DFT results

1. chalcopyrite CdGeP2 (space group I-42d), +1.6% biaxial strain in the (110) plane: DFT-LDA calculated band gap 0.57 eV [expt.: unstrained CdGeP2 (chalcopyrite, I-42d): band gap 1.8 eV (298 K)]
2. Ti5W (space group No. 191): RPA@r²SCAN formation energy 0.10 eV/atom
3. H6NiO3F3 (space group No. 160): AM05 density of states within about 0.4 eV of the Fermi level 0.203 states/eV per atom, spin polarisation near the Fermi level 95.74 %, largest spin moment on one atom 0.758 μB
4. MnIrBi3 (space group Cmmm): r²SCAN density 11.15 g/cm³, mean distance to the nearest neighbour 2.772 Å, lattice constant a 9.113 Å, lattice constant b 13.98 Å, lattice constant c 4.085 Å, mean distance from the Ir site to its 9 nearest neighbours 2.801 Å
5. Hf3CrN4 (space group No. 166): SevenNet-l3i5 (machine-learned potential) formation energy -1.39 eV/atom
6. Ba5SSe4 (space group Immm): SevenNet-0 (machine-learned potential) (remark: without LO-TO splitting) highest zone-center phonon 193 cm-1
7. BiHBrI (space group P3m1): DFT-LDA (remark: doubtful: it includes the strain energy of another functional's geometry) formation energy -0.49 eV/atom
8. Ba3SSe2 (space group No. 71), applied [001]–[100] shear of +4.5%: vdW-DF-C09 (remark: doubtful) electron effective mass 0.39 m_e
9. C6H6In2F2O4 (space group No. 2): rVV10 lowest optical phonon at the zone centre (negative if imaginary) 59.82 cm⁻¹
10. ScAl2Ga6 (space group No. 191): MACE-MPA-0 (machine-learned potential) (remark: doubtful: it relaxed to a cell whose proportions differ from the given one's by over 8%; without LO-TO splitting) highest zone-center phonon 192 cm-1
11. PbSnSTe (space group No. 119): GGA-PBEsol calculated band gap 0.00 eV
12. CsRbCa2Bi2 (space group No. 99): vdW-DF3-opt1 (remark: doubtful) hole mass (harmonic mean over directions) 2.553 m_e
13. RhPdNi2Ge2 (space group No. 99): GGA-PBEsol volume 13.0 Å³/atom
14. ZrCo5 (space group F-43m): HISS volume 14.0 Å³/atom
15. Li3NpS4 (space group C2/c): r²SCAN (remark: doubtful) hole mass (harmonic mean over directions) 1.596 m_e
16. Pb2TiSnO6 (space group Pmm2): LDA+U volume 12.8 Å³/atom
17. Sb2AsO2 (space group No. 12): rev-vdW-DF2 density of states within about 0.2 eV of the Fermi level 0.035 states/eV per atom
18. Ba3Ni2O6 (space group No. 139), biaxial ε_∥ = -2.4%, (100) plane: r²SCAN volume 14.6 Å³/atom
19. Ba3Al2O6 (space group I4/mmm): SevenNet-0 (machine-learned potential) elastic constant C44 46.88 GPa, Poisson's ratio (Hill average) 0.283, longitudinal speed of sound in a polycrystal 5.477 km/s, transverse speed of sound in a polycrystal 3.015 km/s, elastic Debye temperature 403.5 K
20. ScZr2As (space group No. 63): HSE (remark: without LO-TO splitting) highest zone-center phonon 248 cm-1
21. NbMnRhAl (space group No. 216): GGA-PBEsol volume 13.7 Å³/atom
22. Ge2SnS3Se3 (space group No. 156): HSE calculated smallest direct gap 1.089 eV
23. Ta7Mo (space group No. 166), under uniaxial strain of +3.6% in the [1-100] direction: PET-OMat-S (machine-learned potential) volume 18.1 Å³/atom
24. tetragonal TiRh: r²SCAN lattice constant a 2.950 Å, lattice constant c 3.393 Å, density 8.479 g/cm³, mean distance to the nearest neighbour 2.689 Å, shortest distance from Ti to its first shell of neighbours 2.689 Å, longest distance from Ti to its first shell of neighbours 2.950 Å [expt.: a = 4.173 Å (CuAu type); TiRh (phase not stated): density 8.31 g/cm³]
25. Ti3Mo5 (space group P4/mmm), -2.4% biaxial strain in the (110) plane: r²SCAN volume 15.4 Å³/atom
26. IrNi4CuAl4 (space group No. 8): PET-OMat-S (machine-learned potential) lowest optical phonon at the zone centre (negative if imaginary) 90.20 cm⁻¹
27. Ta9S8 (space group No. 1): PET-OMat-S (machine-learned potential) formation energy -0.74 eV/atom
28. C20H28Br2O4 (space group No. 14), at a pressure of 4 GPa: rVV10 volume 7.9 Å³/atom [expt.: C20H28Br2O4 (P21/c) at ambient pressure: volume 9.72 Å³/atom (100 K, diffraction)]
29. NbTaW4CN5 (space group Pm): optB88-vdW density of states within about 0.4 eV of the Fermi level 0.370 states/eV per atom
30. In3GaN3Sb (space group No. 156), lattice fixed to that of In3AlN3Sb: rev-vdW-DF2 density of states within about 0.2 eV of the Fermi level 0.246 states/eV per atom
31. CoPtNi2Si4 (space group No. 107), I4mm atomic arrangement with 20% mixed pairs: optB86b-vdW calculated band gap 0.00 eV
32. MgAlInPbO6 (space group No. 146): r²SCAN electron effective mass 0.27 m_e